First-principles data

## Cs6Lu8O12(O2)3 (P-1, no. 2)
r2SCAN meta-GGA results
formation energy: -2.77 eV per atom

## AlVO2(OH)2 (C2/m, no. 12)
r²SCAN+rVV10 results
formation energy: -2.30 eV per atom

## Sn3AsTe2 (P-3m1, no. 164)
r²SCAN+rVV10 results
formation energy: -0.19 eV per atom

## Ba2InVO6 (P4mm, no. 99)
r²SCAN+rVV10 results
formation energy: -2.81 eV per atom

## CaBe3O4 (P-62c, no. 190)
r2SCAN meta-GGA results
formation energy: -2.96 eV per atom

## Li3MgNiO2F3 (P4/nmm, no. 129)
r2SCAN meta-GGA results
formation energy: -2.72 eV per atom

## La3WO7 (P2_1/m, no. 11)
r²SCAN+U results
formation energy: -3.37 eV per atom

## HgCdI4 (P2/m, no. 10)
r2SCAN meta-GGA results
formation energy: -0.51 eV per atom

## W2Tc5Ge2 (I4mm, no. 107)
r2SCAN meta-GGA results
formation energy: -0.03 eV per atom

## RaZrSe3 (P6_3/mmc, no. 194)
r²SCAN+rVV10 results
formation energy: -1.89 eV per atom

## Ba3Rh2F12 (Pn-3m, no. 224)
r²SCAN+rVV10 results
formation energy: -3.13 eV per atom

## TaOsAs (Pnma)
r²SCAN+rVV10 results
formation energy: -0.19 eV per atom

## Be8GeSi2As2Se7 (Pmm2, no. 25)
r2SCAN meta-GGA results
formation energy: -0.69 eV per atom

## Ga7AlSb4As4 (P2, no. 3)
r²SCAN+rVV10 results
formation energy: -0.32 eV per atom

## MgCuSn (P-6m2, no. 187)
r²SCAN+rVV10 results
formation energy: -0.09 eV per atom

## GaSiSb (P41212)
r²SCANh results
formation energy: -0.03 eV per atom

## CuZn2GaTe4 (I-4, no. 82)
r2SCAN meta-GGA results
formation energy: -0.45 eV per atom

## ZnAlF5 (C2/c, no. 15)
r2SCAN meta-GGA results
formation energy: -3.28 eV per atom

## CdI2-type GeI2 (P-3m1)
r²SCAN+rVV10 results
formation energy: -0.31 eV per atom
experimental value: formation enthalpy -77.83 kJ/mol (powder, 298 K, solution calorimetry)

## AlSi2ON3 (P21/m)
r2SCAN meta-GGA results
formation energy: -1.73 eV per atom

## Cs7CuPb8 (Pa-3, no. 205)
r²SCAN+rVV10 results
formation energy: -0.30 eV per atom

## TiSeS (P63mc), no spin
r²SCAN+rVV10 results
formation energy: -1.36 eV per atom

## Ga2SbSe2 (R-3m, no. 166)
r²SCAN+rVV10 results
formation energy: -0.50 eV per atom

## GeRe2O6 (P-31m)
r²SCANh results
formation energy: -1.64 eV per atom